First-principles data

We ran HSE06@PBE on Si2CO6 (C2) (+1% uniaxial strain along [010]) and found that its theoretical minimum vertical band gap is 8.184 eV.

Experiment gives In3PAs2 (alloy, F-43m) a band gap of 0.7 eV (0 K, transmission edge and photoluminescence). We ran HSEsol on In3PAs2 (P3m1) (P3m1 order with 17% unlike pairs) and found that its theoretical minimum vertical band gap is 0.612 eV.

When Ga<sub>3</sub>B<sub>2</sub>N<sub>5</sub> (I-4m2) (+3% shear strain between [001] and [110]) is calculated with PBE0, the theoretical minimum vertical band gap is 5.030 eV.

When CsLiH4SO5 (Cm) (+1.5% biaxial strain in the (001) plane) is calculated with DFT (LDA), the theoretical minimum vertical band gap is 4.581 eV.

We ran hybrid DFT (HSE06) on LaScAl2O6 (P4/mmm) and found that its theoretical minimum vertical band gap is 4.127 eV.

When Ba<sub>3</sub>Al<sub>2</sub>TiO<sub>8</sub> (Cm) (+1% biaxial strain in the (001) plane, other dimensions held) is calculated with DFT (r2SCAN), the theoretical minimum vertical band gap is 2.895 eV.

When MgSnO<sub>2</sub> (Imma) is calculated with DFT (LDA), the theoretical minimum vertical band gap is 1.775 eV.

When ordered Cd<sub>0.5</sub>Zn<sub>0.5</sub>Cl<sub>2</sub> (C2/m) (+3% shear strain between [010] and [001]) is calculated with HSE06@PBE, the theoretical minimum vertical band gap is 5.178 eV.

When ordered AlSe<sub>0.625</sub>S<sub>0.375</sub> (P3m1) (on the lattice of Ga8Se5S3) is calculated with PBE+D3(BJ), the theoretical minimum vertical band gap is 1.954 eV.

When Cd<sub>2</sub>Zn<sub>3</sub>S<sub>3</sub>Se<sub>2</sub> (R3m) (+1.6% biaxial strain in the (0001) plane) is calculated with DFT (LDA), the theoretical minimum vertical band gap is 1.065 eV.

In experiments on In0.5Al0.5N (alloy, wurtzite, P63mc), the optical gap is 2.56 eV (film, sputtered on sapphire, degenerate n-type 10^20-10^21 cm-3, Burstein-Moss shifted). When ordered In<sub>0.5</sub>Al<sub>0.5</sub>N (P3m1) (+1.5% uniaxial strain along [0001]) is calculated with HSE06@PBE, the theoretical minimum vertical band gap is 1.945 eV.

In the lab, CdS (F-43m) shows a band gap of 2.5 eV. When zincblende CdS (F-43m) is calculated with GW (G₀W₀@PBE), the theoretical minimum vertical band gap is 1.951 eV.

We ran HSEsol on a 2D sheet of HfSe<sub>2</sub> and found that its theoretical minimum vertical band gap is 2.227 eV.

When BaSrHfTiO<sub>6</sub> (Pmm2) is calculated with hybrid DFT (HSE06), the theoretical minimum vertical band gap is 4.085 eV.

We ran DFT (r2SCAN) on Ba<sub>3</sub>SrNb<sub>2</sub>O<sub>9</sub> (P-3m1) and found that its theoretical minimum vertical band gap is 3.379 eV.

When Mg2Zn2S3Se (P3m1) (+1.6% biaxial strain in the (10-10) plane) is calculated with revPBE+SOC, the theoretical minimum vertical band gap is 1.919 eV.

As measured, GeS (Pnma) has a smallest direct gap of 1.7 eV (single crystal, 20 K, photoreflectance). When alpha-GeS is calculated with r²SCAN+rVV10, the theoretical minimum vertical band gap is 1.276 eV.

We ran revPBE on YSc2N3 (Immm) (at 6 GPa) (remark: doubtful: the gap is so narrow that the bands may be crossed or inverted) and found that its theoretical minimum vertical band gap is 0.564 eV.

We ran HSE06@PBE on ordered Ge<sub>0.5</sub>Si<sub>0.5</sub>O<sub>2</sub> (P2) and found that its theoretical minimum vertical band gap is 6.429 eV.

When CaSeO<sub>4</sub> (F-43m) is calculated with HSE06@PBE, the theoretical minimum vertical band gap is 4.402 eV.

Experimentally, unstrained Si3N4 (Fd-3m) has a band gap of 5.05 eV. We ran DFT (LDA) on Si<sub>3</sub>N<sub>4</sub> (I-43d) (on the lattice of Ge3N4) and found that its theoretical minimum vertical band gap is 3.232 eV.

We ran HSE06@PBE on Ga<sub>3</sub>SeS<sub>2</sub> (C2/m) (+0.8% biaxial strain in the (010) plane) and found that its theoretical minimum vertical band gap is 2.017 eV.

When MgCdSn<sub>2</sub>O<sub>6</sub> (R3) (+4.5% uniaxial strain along [0001], other dimensions held) is calculated with HSE06@PBE, the theoretical minimum vertical band gap is 3.263 eV.

We ran DFT-PBEsol on Ca<sub>2</sub>BiTaO<sub>6</sub> (I4/m) (at 10 GPa) and found that its theoretical minimum vertical band gap is 2.282 eV.